According to r2SCAN, Fe2VSi in Fm-3m (remark: without LO-TO splitting) has a highest phonon wavenumber at q = 0 (without LO–TO splitting) of 363 1/cm. According to r2SCAN, A15 PtV3 in No. 223 (remark: without LO-TO splitting) has a highest phonon wavenumber at q = 0 (without LO–TO splitting) of 298 1/cm. According to r2SCAN, LaMoN3 in No. 40 (remark: has imaginary modes; without LO-TO splitting) has a highest phonon wavenumber at q = 0 (without LO–TO splitting) of 927 1/cm. According to r2SCAN, SrMgSbF in P4/nmm (remark: without LO-TO splitting) has a highest phonon wavenumber at q = 0 (without LO–TO splitting) of 304 1/cm. At the r2SCAN level, Al2BaO8Si2 in No. 147 (remark: without LO-TO splitting) shows a highest phonon wavenumber at q = 0 (without LO–TO splitting) of 1177 1/cm. According to r2SCAN+U, Fe4NiO8Zn in No. 160 (remark: without LO-TO splitting) has a highest phonon wavenumber at q = 0 (without LO–TO splitting) of 684 1/cm. At the r2SCAN level, Ba2F10Mg3 in No. 12 (remark: without LO-TO splitting) shows a highest phonon wavenumber at q = 0 (without LO–TO splitting) of 537 1/cm. According to r2SCAN, Co2DyGe2 in No. 139 (remark: without LO-TO splitting) has a highest phonon wavenumber at q = 0 (without LO–TO splitting) of 298 1/cm. At the r2SCAN level, LaRhF6 in Fm-3m (remark: has imaginary modes; without LO-TO splitting) shows a highest phonon wavenumber at q = 0 (without LO–TO splitting) of 627 1/cm. At the r2SCAN level, La3PtO7 in Cmcm (remark: without LO-TO splitting) shows a highest phonon wavenumber at q = 0 (without LO–TO splitting) of 598 1/cm. According to r2SCAN, Zn3MoN4 in Pmn21 (remark: without LO-TO splitting) has a highest phonon wavenumber at q = 0 (without LO–TO splitting) of 848 1/cm. According to r2SCAN+U, CaO8Ti4 in No. 2 (remark: without LO-TO splitting) has a highest phonon wavenumber at q = 0 (without LO–TO splitting) of 677 1/cm. At the r2SCAN level, GaLaOS2 in No. 29 (remark: without LO-TO splitting) shows a highest phonon wavenumber at q = 0 (without LO–TO splitting) of 513 1/cm. At the r2SCAN level, SmAuSn in P63mc (remark: without LO-TO splitting) shows a highest phonon wavenumber at q = 0 (without LO–TO splitting) of 153 1/cm. At the r2SCAN+U level, CaMn2O8Sr3 in No. 99 (remark: without LO-TO splitting) shows a highest phonon wavenumber at q = 0 (without LO–TO splitting) of 646 1/cm. At the r2SCAN level, SrPdAs in P63/mmc (remark: without LO-TO splitting) shows a highest phonon wavenumber at q = 0 (without LO–TO splitting) of 222 1/cm. According to r2SCAN+U, Ca2FeNbO6 in No. 14 (remark: without LO-TO splitting) has a highest phonon wavenumber at q = 0 (without LO–TO splitting) of 791 1/cm. According to r2SCAN, CaNOY in No. 123 (remark: without LO-TO splitting) has a highest phonon wavenumber at q = 0 (without LO–TO splitting) of 437 1/cm. At the r2SCAN level, SiN2 in Pa-3 (remark: without LO-TO splitting) shows a highest phonon wavenumber at q = 0 (without LO–TO splitting) of 1020 1/cm. At the r2SCAN level, CuLaO8W2 in No. 2 (remark: without LO-TO splitting) shows a highest phonon wavenumber at q = 0 (without LO–TO splitting) of 925 1/cm. At the r2SCAN level, As2O7Zn2 in No. 15 (remark: without LO-TO splitting) shows a highest phonon wavenumber at q = 0 (without LO–TO splitting) of 954 1/cm. According to r2SCAN, NaCl-type InP (remark: without LO-TO splitting) has a highest phonon wavenumber at q = 0 (without LO–TO splitting) of 157 1/cm. When InP (F-43m) is measured, the highest zone-centre phonon is 304 cm⁻¹ (at room temperature, by Raman scattering, on a single crystal). At the r2SCAN level, La3O6Rh in No. 148 (remark: without LO-TO splitting) shows a highest phonon wavenumber at q = 0 (without LO–TO splitting) of 543 1/cm. At the r2SCAN level, Lu6RuO12 in R-3 (remark: without LO-TO splitting) shows a highest phonon wavenumber at q = 0 (without LO–TO splitting) of 644 1/cm.